Simulation summary

formula  space group  system  functional  remark  result  measured
ordered LiCl₀.₆Br₀.₄  #166  (11-20) slab, 3.6 Å slab  HSE  -  valence band maximum below the vacuum level 7.5 eV  -
Ga₅N₂As₃  #8  neutral point defect V_As (site 1 of 2), 30-atom supercell  GGA-PBEsol  doubtful  total magnetic moment per cell 0.104 μB; largest atomic spin magnetic moment 0.014 μB  -
HfIrSi₂  #31  (1 0 0) slab, 8.1 Å slab  GGA-PBEsol  -  calculated E_gap 0.0 eV  -
W₂MoS₃Se₃  #8  -  MACE-MPA-0+D3(BJ) (machine-learned potential)  -  volume 19 Å3/atom  -
Sn2S3Te  Imm2  -  GGA-PBE  -  formation energy per atom -0.3 eV per atom  -
ordered Ge₂.₅Si₀.₅N₄  #6  neutral point defect V_Ge (site 4 of 5), vs. pure elements, 28 atoms/cell  PET-OMat-S (machine-learned potential)  -  defect formation enthalpy ΔH_f 8.8 eV  -
Zr₂N  #136  point defect Nb_Zr, 25% Nb substitution  GGA-PBEsol  -  lattice parameter a 5.297 angstrom; length of lattice vector c 3.225 angstrom; average of the 3 shortest interatomic distances from the doping site 2.161 angstrom; ΔV_atom/V_atom -4.270 %  -
WS₂  #194  free-standing 2D crystal, 2-layer-thick film  LDA  -  calculated E_g^dir 1.864 eV  WS2 (P63/mmc): smallest direct gap = 1.97 eV (roughly, as the A exciton's energy, at an unstated temperature, by spectroscopic ellipsometry, on exfoliated multilayer flakes)
TeSe  #123  (1 1 0) slab, 17.2 Å slab  SCAN  doubtful: it includes the strain energy of another functional's geometry  γ_surf 0.2 J/m²  -
GaAl₅N₆  #157  point defect O_N (site 2 of 3), 1 of 18 replaced  GGA-PBEsol  -  total magnetic moment per cell 0.925 μB; largest atomic spin magnetic moment 0.228 μB  -
SrZn2Sb2  P-3m1  (10-11) surface, 13.8 Å film  GGA-PBEsol  -  electron affinity (EA) 3.9 eV  -
LaIrIn₅  #123  neutral point defect V_La, vs. pure elements, 28 atoms/cell  r²SCAN  doubtful: it includes the strain energy of another functional's geometry  defect formation enthalpy ΔH_f 3.3 eV  -
KLaC₂O₆  #31  (1 0 0) slab, 10.2 Å slab  GGA-PBEsol  -  valence band maximum below the vacuum level 5.8 eV  -
Fe₃Mo  #225  -  SevenNet-0 (machine-learned potential)  -  Voigt–Reuss–Hill shear modulus 55.10 GPa; Hill Young's modulus E_H 151.4 GPa; highest zone-center phonon frequency of the computed cell 251.2 cm⁻¹; ΔE_mix vs. Im-3m Mo and Im-3m Fe -13.58 meV atom⁻¹; Hill-averaged Poisson ratio 0.374  -
Ga₂AlAs₃  #156  (11-20) slab, 8.0 Å slab  LDA  -  valence band maximum below the vacuum level 5.2 eV  -
ZrNbZn2  Amm2  (010) surface, 9.5 Å film  GGA-PBE  -  γ_surf 1.5 J/m²  -